Calculated properties

Calculations on Au12Zn3Cu (Im-3m) (-2.4% biaxial strain in the (001) plane) with PBEsol (remark: doubtful: the k-mesh, or the interpolation on it, may be too coarse) yield a D(E) averaged from about 0.4 eV below to about 0.4 eV above EF of 0.308 states/eV per atom.
Calculations on Ta2Co3NiSi4 (P-4m2) with PBEsol yield a density of 9.460 g/cm³, a mean NN distance of 2.318 Å, an a of 3.574 Å, a unit-cell parameter c of 9.753 Å and an average nearest-neighbor distance at the 16-coordinate Ta site of 2.898 Å.
With TM, we obtain for Cu5Co7 (P3m1) a magnetic moment of 0.9 μB per atom.
Calculations on ordered In0.75Ga0.25Te0.25Se0.75 (Pm) (Pm order with 28% unlike pairs) with rev-vdW-DF2 yield a ΔEf of -0.4 eV atom⁻¹.
With LDA, we obtain for RuO4 (C2/c) (at 1.5 GPa) a V/N of 13 Å³/atom.
Calculations on Cu2Sb-type MnAlGe (P4/nmm) (+1% uniaxial strain along [100], other dimensions held) with HSE06 yield a computed energy band gap of 0.0 eV. When unstrained MnAlGe (P4/nmm) is measured, the band gap is 0 eV (metallic, no gap).
With AK13, we obtain for Zn3Ga3Si2TaO14 (P321) (on the lattice of Zn3Al3Si2TaO14) an electron effective mass of 0.44 m0.
Calculations on SrGaBO4 (Pnma) with MACE-MPA-0 (machine-learned potential) yield a V/N of 12 Å³/atom. As measured, SrGaBO4 (Pccn) has a volume of 14.18 Å³/atom (diffraction).
Calculations on Au2InBi3 (Amm2) with PBEsol yield a ΔEf of 0.0 eV atom⁻¹.
Calculations on C3BrN (P2_1/m) with rev-vdW-DF2 yield a hole eff. mass (directional harmonic avg.) of 1.420 m0.
Calculations on CrGa (Pm-3m) (-1.6% uniaxial strain along [111]) with AM05 yield a magnetic moment of 0.0 μB per atom.
With rigid-ion Morse (force field), we obtain for Ba2MnO3 (P-3m1) a V/N of 17 Å³/atom. As measured, Ba2MnO3 (Cc) has a volume of 17.88 Å³/atom (diffraction).